DFT results

Q: What does LAK give for HTlO2 (No. 205)?
A: The volume is 10.9 Å³ per atom.

Task: estimate the PBE result for Ta2Nb2ZrMoN6 (No. 174).
Answer: volume 11.8 Å³ per atom

Task: estimate the PET-MAD-S 1.6 (machine-learned potential) result for PbSnC2 (No. 156).
Answer: volume 17.3 Å³ per atom

Q: What does r2SCAN give for Cd6ZnSeTe6 (No. 8)?
A: The volume is 33.3 Å³ per atom.

Task: estimate the PBE result for TiTaMo2 (No. 225).
Answer: volume 16.4 Å³ per atom

Task: estimate the PET-OMAD-S+D3(BJ) (machine-learned potential) result for In2Al3P5 (No. 44).
Answer: volume 21.7 Å³ per atom

Q: What does PBE give for Hf4Co7Ge6 (No. 229)?
A: The volume is 14.2 Å³ per atom.

Q: What does PBE+D3 give for As2Se3 (No. 14)?
A: The volume is 26.4 Å³ per atom.
Experiment gives it a volume of 25.93 Å³/atom (diffraction).

Q: What does PBEsol give for ScInN2 (No. 123) (under 4.5 GPa pressure)?
A: The volume is 11.6 Å³ per atom.

Task: estimate the PBEsol result for W2Ni (No. 139).
Answer: volume 14.1 Å³ per atom

Task: estimate the rev-vdW-DF2 result for α-PbO (P4/nmm).
Answer: volume 20.5 Å³ per atom
As measured, it has a volume of 19.84 Å³/atom (diffraction).

Q: What does SevenNet-l3i5 (machine-learned potential) give for ZrSnSe4 (P-4m2)?
A: The volume is 25.5 Å³ per atom.

Task: estimate the PBE result for Al5GaP6 (No. 157) ((0001)-plane biaxial strain: +0.8%).
Answer: volume 21.1 Å³ per atom

Task: estimate the PBEsol result for inverse perovskite Sc3InC.
Answer: volume 18.3 Å³ per atom

Q: What does GFN1-xTB (tight binding) give for NbW6 (No. 69) (uniaxial strain ε = -1% along [100])?
A: The volume is 16.9 Å³ per atom.

Q: What does r2SCAN+D3(BJ) give for MoSeTe (No. 187)?
A: The volume is 22.8 Å³ per atom.